Calculated properties

Compound; Space group; Case; experimental value; Method; Remark; Average volume per atom [Å3/atom]
tetragonal BaIrAgIn2; I4mm, tetragonal; +0.5% uniaxial strain along [110]; -; PET-MAD-S 1.6 (machine-learned potential); -; 25
orthorhombic Nb2CN; Imma, orthorhombic; -; -; PET-OMAD-S (machine-learned potential); -; 11
trigonal lutetium fluoride; P-3m1, trigonal; at 4 GPa; -; r²SCAN+D4; -; 13
rhombohedral IrCo; R-3m, rhombohedral; +3.6% uniaxial strain along [11-20]; -; LDA; -; 12
rhombohedral TiSnO4; R-3m, rhombohedral; -; -; rigid-ion Morse (force field); doubtful: it relaxed to a cell whose proportions differ from the given one's by over 8%; 10
Nb3AsP2; C2; -0.8% biaxial strain in the (001) plane; -; r2SCAN; -; 16
Pt3SSe5; P3m1; -; -; PBE+D3(BJ); -; 19
orthorhombic YSc2In2N5; Cmmm, orthorhombic; -; -; r2SCAN; -; 13
tetragonal Ni3Cd2Ga; P4/mmm, tetragonal; -; -; PBEsol; -; 14
orthorhombic ordered Ge0.25Si0.75O2; Immm, orthorhombic; -; -; WC; -; 8
orthorhombic Sc5In2N7; Immm, orthorhombic; Immm order with 48% unlike pairs; -; PET-MAD-S 1.6 (machine-learned potential); -; 12
rhombohedral YGaO3; R32, rhombohedral; R32 order with 71% unlike pairs; -; PBEsol; -; 12
orthorhombic ordered Mg0.5Cd0.5GaAlO4; Imm2, orthorhombic; -2% uniaxial strain along [100]; -; CHGNet 0.3.0 (machine-learned potential); -; 11
rhombohedral ordered GaP0.4As0.4Sb0.2; R3m, rhombohedral; -1.6% biaxial strain in the (10-10) plane; -; GFN1-xTB (tight binding); -; 24
hexagonal TiGeC2; P6_3mc, hexagonal; -; -; PBE; -; 13
hexagonal iron selenide; P6_3/mmc, hexagonal; -; volume = 17.02 Å³/atom (diffraction); SevenNet-0 (machine-learned potential); -; 16
ramsdellite manganese dioxide; Pnma, orthorhombic; -; volume = 9.87 Å³/atom (diffraction); PBE; -; 10
K2Sr2Si2O7; P-3; -; -; PBE; -; 18
trigonal NbMoS3Se; P3m1, trigonal; at 3 GPa; -; PBE+D3(BJ); -; 18
orthorhombic tantalum pentoxide; Cmmm, orthorhombic; +2% uniaxial strain along [010]; unstrained Ta2O5 (Pmmm): volume = 12.73 Å³/atom (diffraction); CHGNet 0.3.0 (machine-learned potential); -; 14
γ-TiCu; P4/nmm, tetragonal; -; volume = 14.22 Å³/atom (diffraction); EAM (force field); -; 15
hexagonal TaW2CN2; P-6m2, hexagonal; -; -; PET-OMAD-S (machine-learned potential); -; 10
Ni2SeO; P4/mmm; -; -; LAK; doubtful; 14
orthorhombic ordered Zr0.375Hf0.125Ti0.5Si; Pmm2, orthorhombic; -; -; revPBE; -; 17
trigonal ordered HgS0.5Se0.5; P3m1, trigonal; -; -; PBE; -; 29
orthorhombic W2MoO9; Cmmm, orthorhombic; -1% uniaxial strain along [100]; -; PET-OMat-S (machine-learned potential); -; 15
MnCoP; Pnma; -; volume = 11.64 Å³/atom (diffraction); LDA; -; 10
orthorhombic Ta3W5; Pmmm, orthorhombic; -; -; MACE-MPA-0 (machine-learned potential); -; 17
InAl; Pm-3m; -; -; PBE; -; 23
orthorhombic ordered Hg0.5Mg0.5Se0.5Te0.5; Pmm2, orthorhombic; -; -; r2SCAN; -; 31
tetragonal ordered TaMoGe0.5Si3.5; P4mm, tetragonal; -; -; r2SCAN; -; 14
rhombohedral Fe4Co3; R3, rhombohedral; at 10 GPa; -; EAM (force field); -; 11